DFT results

Task: estimate the HISS result for 2H-AlAgO2 (+1% uniaxial strain along [0001]).
Answer: computed smallest direct gap 4.790 eV

Task: estimate the DFT-HSE06 result for NiPt2Fe [C2/m, #12].
Answer: computed band gap 0.0 eV

Task: estimate the DFT (LDA) result for AlBP2 [R3m, #160] (-1% uniaxial strain along [0001]).
Answer: computed band gap 0.4 eV

Task: estimate the DFT-r2SCAN result for CoZnSn2O6 [R3].
Answer: lowest optical phonon at the zone centre (negative if imaginary) 125.3 cm⁻¹

Q: What does DFT-r2SCAN give for Li2KBP2 [I4/mmm, #139]?
A: The volume is 20 Å³ per atom.

Task: estimate the DFT-r2SCAN result for BiNbK2O6 [Fm-3m, #225].
Answer: formation energy -2.0 eV per atom

Q: What does MS2 give for PdNiMnO6 [P312, #149]?
A: The magnetic moment is 0.3 μB per atom.

Task: estimate the DFT-r2SCAN result for Hf6NiGa2 [P-62m] (remark: without LO-TO splitting).
Answer: highest zone-center phonon 222 cm⁻¹

Task: estimate the vdW-DF2 result for ordered Mg0.4Zn0.6S0.2Se0.8 [R3m, #160].
Answer: hole mass (harmonic mean over directions) 0.322 m_e

In experiments on unstrained Ag2CO3 (P21/m), the volume is 12.57 Å³/atom (diffraction).
Task: estimate the DFT-r2SCAN result for monoclinic Ag2CO3 (+0.75% biaxial strain in the (010) plane).
Answer: volume 13 Å³ per atom

Task: estimate the DFT (LDA) result for Zr2Pd3Ag [P4mm].
Answer: volume 17 Å³ per atom

Q: What does WC give for SnAgLu [P6_3mc, #186] (remark: doubtful: it includes the strain energy of another functional's geometry)?
A: The formation energy is -0.6 eV per atom.